First-principles data

## monoclinic ZrVSe4 [Pc]
SCAN results
magnetic moment: 0.17 μB per atom

## γ-NaFeO2, relaxed from P41212
SCAN results
remark: not the ground state
magnetic moment: 1.25 μB per atom
experiment: NaFeO2 (R-3m): saturation moment per atom = 1.25 μB (in a saturating field, pulsed-field magnetization to 25 T)

## tetragonal MnPt3 [P4/mmm], lattice parameters set to MnZn3 values
vdW-DF2 results
magnetic moment: 0.00 μB per atom
experiment: MnPt3 (Pm-3m): net moment = 1.01 μB/atom (give or take 0.08, on a bulk sample)

## trigonal W3VS2Se6 [P3m1]
optB88-vdW results
magnetic moment: 0.07 μB per atom